crystal; symmetry; method; result; measured
cinnabar-type mercury(II) telluride; -; HSE06 with spin-orbit coupling; "HSE06 band gap including spin-orbit coupling 0.90 eV; HSE06 spin splitting at the valence band maximum 54 meV; Rashba spin-orbit coupling parameter at the top of the valence band in HSE06 0.68 eV Å; single-axis spin fraction at the valence band edge in HSE06 41 %; overall single-axis fraction of the VBM spin texture (HSE06) 41 %; HSE06 spin splitting at the conduction band minimum 4 meV"; HgTe (F-43m): band gap 0 eV (a semimetal, at an unstated temperature)
AuGaTe2; I-42d; HSE06 with spin-orbit coupling; "HSE06 band gap including spin-orbit coupling 0.13 eV; HSE06 spin splitting at the valence band maximum 2 meV; Rashba spin-orbit coupling parameter at the top of the valence band in HSE06 0.50 eV Å; single-axis spin fraction at the valence band edge in HSE06 51 %; overall single-axis fraction of the VBM spin texture (HSE06) 51 %; HSE06 spin splitting at the conduction band minimum 16 meV"; -
Cs2 Cu1 Sb1; No. 63; HSE06 with spin-orbit coupling; "HSE06 band gap including spin-orbit coupling 1.86 eV; HSE06 spin splitting at the valence band maximum 0.000 meV; Rashba spin-orbit coupling parameter at the top of the valence band in HSE06 0.00 eV Å; HSE06 spin splitting at the conduction band minimum 0.000 meV; Rashba spin-orbit coupling parameter at the bottom of the conduction band in HSE06 0.00 eV Å; valley splitting at the valence band maximum (HSE06) 0.000 meV"; -
Cd2SiTe4; I-42m; HSE06 with spin-orbit coupling; "HSE06 band gap including spin-orbit coupling 2.22 eV; HSE06 spin splitting at the valence band maximum 0.000 meV; Rashba spin-orbit coupling parameter at the top of the valence band in HSE06 0.08 eV Å; HSE06 spin splitting at the conduction band minimum 2 meV; Rashba spin-orbit coupling parameter at the bottom of the conduction band in HSE06 0.10 eV Å; HSE06 single-axis weight of the spin polarisation at the bottom of the conduction band 50 %"; -